First-principles data

compound  symmetry  system  functional  remark  result  expt.
CaNi2As2  I4/mmm  in the unit cell of CaRu2As2  PBEsol  -  calculated bandgap energy 0.00 eV  unstrained CaNi2As2 (I4/mmm): band gap 0 eV (a metal, no gap)
CsYTeSe  R3m  -  PBEsol  -  elastic tensor component C33 68.23 GPa; elastic tensor component C44 19.79 GPa; Poisson's ratio (Voigt–Reuss–Hill average) 0.260; longitudinal acoustic velocity (polycrystalline average) 3.385 km/s; v_t (polycrystal) 1.928 km/s; Θ_D (elastic) 196.1 K  -
TiSi5C6  P3m1  -  PBEsol  -  K_0 210 GPa  -
B2ClBr5  Pm  pressure: 2 GPa  PET-MAD-S 1.6+D3(BJ) (machine-learned potential)  without LO-TO splitting  top zone-centre optical mode 884 cm^-1  -
Na3GaP2O8  C2/m  -  MACE-MPA-0 (machine-learned potential)  -  ΔH_f -2.33 eV atom⁻¹  -
Ga5N4P  R3m  -  HSE06  -  density of states within about 0.2 eV of the Fermi energy 0.038 states/eV per atom  -
LiZnP  P6_3mc  -  r2SCAN  -  calculated bandgap energy 1.66 eV  LiZnP (F-43m): band gap 2.04 eV (direct)
GaAl3PAs3  Amm2  (001) in-plane biaxial strain of -1.5%  GLLB-SC  -  calculated bandgap energy 2.02 eV  -